PBE0 run on ScAgBr4 [P2/m] finished: calculated bandgap = 3.3 eV
HSE06 run on AlB3P4 [P-43m], +4.5% uniaxial deformation along [111], cell otherwise fixed finished: calculated bandgap = 1.4 eV
LAK run on NaCl-type CdSe finished: calculated bandgap = 0.3 eV; vs measured: CdSe (α, P63mc): band gap = 1.74 eV (298 K)
PBE run on cubic perovskite SrCoO3 [Pm-3m], -0.8% biaxial strain in the (001) plane finished: calculated bandgap = 0.0 eV
HSE06 run on ordered Sn0.5Si0.5O2 [P2], +0.8% (100) biaxial strain finished: calculated bandgap = 4.0 eV
HSE03 run on SrMn2As2 (strontium manganese arsenide) [P-3m1], in the ferromagnetic phase finished: calculated bandgap = 0.0 eV
PBEsol run on intermetallic W3Re [Pm-3n], -3% (001) biaxial strain finished: calculated bandgap = 0.0 eV; vs measured: unstrained W3Re (A15, Pm-3n): band gap = 0 eV (a metal, no gap)
PBEsol run on cubic perovskite RbCdF3 finished: calculated bandgap = 3.0 eV
LDA run on Al8Te2Se3S3 [Cm] finished: calculated bandgap = 1.1 eV
PBEsol run on CdSn5O6 (cadmium tin oxide), sheet, keeping the MgSn5O6 lattice finished: calculated bandgap = 1.5 eV
revTPSS run on ordered Hf0.5Zr0.5O2 [P-4m2] finished: calculated bandgap = 4.4 eV
optB86b-vdW run on Pb3Ti2SnO9 (lead titanium tin oxide) [Cm], under +4.5% shear between [001] and [010] finished: calculated bandgap = 2.4 eV
PBE+SOC run on ordered Ga0.25In0.75N [P3m1], under +1.8% shear between [11-20] and [0001] finished: calculated bandgap = 0.0 eV
HSE06@PBE run on MgCdZnO3 [P3m1], -2% biaxial strain in the (11-20) plane finished: calculated bandgap = 2.8 eV
r2SCAN run on CaSrTi2O6 [Pmm2] finished: calculated bandgap = 2.4 eV
r2SCAN run on KBiF6 [P42/mcm] finished: calculated bandgap = 3.6 eV
PBE0@PBE run on rock salt SrTe [Fm-3m], +1% [111] uniaxial strain finished: calculated bandgap = 3.2 eV; vs measured: unstrained SrTe (Fm-3m): smallest direct gap = 3.6 eV (optical spectroscopy)
HSE06@PBE run on InGaAlP3 (indium gallium aluminum phosphide) [Imm2] finished: calculated bandgap = 2.2 eV
LDA run on GaAlNSb [P3m1], keeping the GaAlNAs lattice finished: calculated bandgap = 0.0 eV
PBEsol+D3(BJ) run on In2GaAs3 (indium gallium arsenide) [P3m1] finished: calculated bandgap = 0.0 eV
PBE run on FeCoB2 (iron cobalt boride) [I-4m2] finished: calculated bandgap = 0.0 eV
PBEsol run on anatase-type SnO2 finished: calculated bandgap = 1.5 eV; vs measured: SnO2 (P42/mnm): band gap = 3.6 eV (bulk)
PBE0 run on In5AlP2As4 [Pm] finished: calculated bandgap = 1.5 eV
HSE06 run on ordered VS0.5Se1.5 [P3m1], +2% (0001) biaxial strain finished: calculated bandgap = 0.0 eV
r2SCAN run on EuTe [Fm-3m] finished: calculated bandgap = 0.0 eV; vs measured: optical gap = 2.0 eV (4f-5d edge, optical spectroscopy)
HSE06@PBE run on ordered AlP0.5Sb0.5 [R3m] finished: calculated bandgap = 1.0 eV
GW (G0W0 from PBE) run on BaTiO3 [Amm2] finished: calculated bandgap = 3.7 eV; vs measured: BaTiO3 (perovskite, P4mm): band gap = 3.22 eV
HSE06@PBE run on cubic SrSnO3 [Pm-3m], at 10 GPa finished: calculated bandgap = 3.9 eV; vs measured: SrSnO3 (Pnma) at ambient pressure: band gap = 3.93 eV
PBEsol run on CsFe2SiAs [I4mm], no spin finished: calculated bandgap = 0.0 eV
HSE06 run on ScGe2SbS5, sheet, +2% uniaxial strain along a shortest lattice vector, other dimensions held finished: calculated bandgap = 1.2 eV
LDA run on SnS2 (tin sulfide) [Fd-3m] finished: calculated bandgap = 0.9 eV; vs measured: SnS2 (P-3m1): band gap = 2.2 eV (n-type)
r2SCAN run on marcasite-type OsAs2 finished: calculated bandgap = 0.8 eV; vs measured: optical gap = 0.9 eV (298 K, approximate, diffuse reflectance)